DFT results

Experimentally, Cs2NaLaCl6 (Fm-3m) has a = 10.992 Å (X-ray powder diffraction). Experimentally, Cs2NaLaCl6 (elpasolite, Fm-3m) has a density of 3.26 g/cm³ (single crystal, Ce-doped). PBEsol gives elpasolite cesium sodium lanthanum chloride a density of 3.280 g/cm³, a mean distance to the nearest neighbour of 2.946 Å, a lattice constant a of 10.91 Å and a mean distance from the La site to its 6 nearest neighbours of 2.736 Å.